Calculated properties

[r2SCAN meta-GGA] Y4Co19Ir (Imm2): largest atom-resolved magnetic moment = 1.89 Bohr magnetons, net magnetization = 1.08 T, abs(P(E_F)) = 65 %, energy of the lowest non-ferromagnetic order relative to the ferromagnetic state = 79 meV per magnetic atom
[DFT (PBEsol)] LuMnC (P42/mmc): largest atom-resolved magnetic moment = 1.82 Bohr magnetons, net magnetization = 0.00 T, abs(P(E_F)) = 0.00 %, energy of the lowest non-ferromagnetic order relative to the ferromagnetic state = -84 meV per magnetic atom
[r2SCAN meta-GGA] SrCrTiO6 (I4/mmm) (remark: the magnetic order is undecided): largest atom-resolved magnetic moment = 0.09 Bohr magnetons, net magnetization = 0.00 T, abs(P(E_F)) = 70 %, energy of the lowest non-ferromagnetic order relative to the ferromagnetic state = 1 meV per magnetic atom
[r2SCAN meta-GGA] Nb2Mn4Si5 (Ibam): largest atom-resolved magnetic moment = 2.62 Bohr magnetons, net magnetization = 0.00 T, abs(P(E_F)) = 0.00 %, energy of the lowest non-ferromagnetic order relative to the ferromagnetic state = -48 meV per magnetic atom
[r2SCAN+rVV10] RuVO5 (P21/c): largest atom-resolved magnetic moment = 0.96 Bohr magnetons, energy of the lowest non-ferromagnetic order relative to the ferromagnetic state = -118 meV per magnetic atom
[r2SCAN+U+rVV10] Ta2MoO7 (Cm) (remark: the magnetic order is undecided): largest atom-resolved magnetic moment = 1.08 Bohr magnetons, net magnetization = 0.06 T, energy of the lowest non-ferromagnetic order relative to the ferromagnetic state = -15 meV per magnetic atom
[r2SCAN meta-GGA] NaCrTe2 (P63mc) (remark: the magnetic order is undecided): largest atom-resolved magnetic moment = 3.22 Bohr magnetons, net magnetization = 0.33 T, energy of the lowest non-ferromagnetic order relative to the ferromagnetic state = 0.0 meV per magnetic atom [expt.: NaCrTe2 (P-3m1): saturation moment per atom 0.65 μB (single crystal, in a saturating field, 2 K, SQUID magnetometry)]
[r2SCAN meta-GGA] Fe3Cu5 (P4/mmm) (remark: the magnetic order is undecided): largest atom-resolved magnetic moment = 2.93 Bohr magnetons, net magnetization = 1.06 T, abs(P(E_F)) = 50 %, energy of the lowest non-ferromagnetic order relative to the ferromagnetic state = 1 meV per magnetic atom